First-principles data

## ScAgSn in P6_3mc
r²SCAN results
volume: 21.5 Å³ per atom
observed: ScAgSn (P-62m): volume 20.94 Å³/atom (293 K, diffraction)

## SrAu2Al2 in P4/nmm
r²SCAN+SOC results
volume: 21.0 Å³ per atom

## Pd2AgZn6 in P-62m
SevenNet-0 (machine-learned potential) results
volume: 15.4 Å³ per atom

## Ba2NiP in R3m
PET-OMat-S (machine-learned potential) results
volume: 32.9 Å³ per atom

## La3Au2As4 in C2/m
r²SCAN results
volume: 25.1 Å³ per atom

## Sr2Pb4O4Br3Cl in P1
r²SCAN+rVV10 results
volume: 25.0 Å³ per atom

## TiNb2Mo3 in Cmm2
PET-MAD-S 1.6 (machine-learned potential) results
volume: 16.7 Å³ per atom

## Ti4NbVSi4 in P4/m
GGA-PBEsol results
volume: 14.6 Å³ per atom